Computed values

vdW-DF-cx gives MoPt2 (space group Immm) (remark: without LO-TO splitting) a top zone-centre optical mode of 188 1/cm. EAM (force field) predicts that MoNi5 (space group #65) (at 4 GPa) (remark: without LO-TO splitting) has a top zone-centre optical mode of 325 1/cm. PBEsol predicts that MoNi2Al (space group #123) (+3% shear strain between [110] and [001]) (remark: without LO-TO splitting) has a top zone-centre optical mode of 340 1/cm. r2SCAN predicts that Na2AuPO4 (space group #121) (on the lattice of Na2AgPO4) (remark: without LO-TO splitting) has a top zone-centre optical mode of 985 1/cm. r2SCAN+D3(BJ) predicts that KSnFI2 (space group P21/m) (+3% biaxial strain in the (001) plane) (remark: without LO-TO splitting) has a top zone-centre optical mode of 414 1/cm. EAM (force field) predicts that TiCoNiAl (space group Pmmm) (remark: without LO-TO splitting) has a top zone-centre optical mode of 316 1/cm. r2SCAN+rVV10 gives vanadium ditelluride (VTe2) (space group #187) (-1% biaxial strain in the (0001) plane) (remark: without LO-TO splitting) a top zone-centre optical mode of 307 1/cm. PET-OMAD-S (machine-learned potential) gives rock-salt CsBr (space group Fm-3m) (remark: without LO-TO splitting) a top zone-centre optical mode of 71 1/cm. In the lab, CsBr (Pm-3m) shows a highest zone-centre phonon of 76.39 cm⁻¹ (measured phonon dispersion). PBEsol gives ordered ZnSe0.8Te0.2 (space group #119) (+1% biaxial strain in the (100) plane) (remark: without LO-TO splitting) a top zone-centre optical mode of 230 1/cm. PBEsol predicts that BaSr2Sb2 (space group #164) (remark: without LO-TO splitting) has a top zone-centre optical mode of 127 1/cm. PBE0+SOC gives CsPbO6I (space group #149) (on the lattice of CsGeO6I) (remark: without LO-TO splitting) a top zone-centre optical mode of 755 1/cm. r2SCAN predicts that n = 3 Ruddlesden–Popper Sr4Ti3O10 (-1% biaxial strain in the (001) plane) (remark: without LO-TO splitting) has a top zone-centre optical mode of 725 1/cm. PBEsol gives Ti2SnN (space group R-3m) (remark: without LO-TO splitting) a top zone-centre optical mode of 609 1/cm. PBEsol gives TlIrTe2 (space group #164) (remark: without LO-TO splitting) a top zone-centre optical mode of 182 1/cm. PBEsol gives BaIn2Ga2 (space group #139) (+2.4% biaxial strain in the (110) plane) (remark: without LO-TO splitting) a top zone-centre optical mode of 195 1/cm. PBEsol gives TaTiNb4Si4 (space group #83) (remark: without LO-TO splitting) a top zone-centre optical mode of 482 1/cm. PET-MAD-S 1.6 (machine-learned potential) gives Ge5C (space group P21) (+4.5% uniaxial strain along [010]) (remark: without LO-TO splitting) a top zone-centre optical mode of 548 1/cm. r2SCAN predicts that AuSn2 (space group #166) (+2.25% shear strain between [11-20] and [0001]) (remark: without LO-TO splitting) has a top zone-centre optical mode of 108 1/cm. PBEsol gives Y2Ir2Ga (space group #71) (remark: without LO-TO splitting) a top zone-centre optical mode of 234 1/cm. LDA predicts that NiAs-type aluminum arsenide (space group #194) (+2.4% biaxial strain in the (0001) plane, other dimensions held) (remark: without LO-TO splitting) has a top zone-centre optical mode of 390 1/cm. In experiments on unstrained AlAs (zinc blende, F-43m), the highest zone-centre phonon is 363 cm⁻¹ (Raman). PET-OMAD-S (machine-learned potential) predicts that NbPt3 (space group Pm-3m) (remark: without LO-TO splitting) has a top zone-centre optical mode of 163 1/cm. r2SCAN gives β-tin (space group #141) (-1% biaxial strain in the (110) plane) (remark: without LO-TO splitting) a top zone-centre optical mode of 129 1/cm. Experiment gives unstrained Sn (beta-Sn, body-centred tetragonal, I41/amd) a highest zone-centre phonon of 125.1 cm⁻¹ (300 K, Raman scattering). r2SCAN predicts that NaBaSF (space group #129) (remark: without LO-TO splitting) has a top zone-centre optical mode of 322 1/cm. PET-MAD-S 1.6 (machine-learned potential) predicts that Ta3Ge4Si2 (space group C222) (remark: without LO-TO splitting) has a top zone-centre optical mode of 358 1/cm.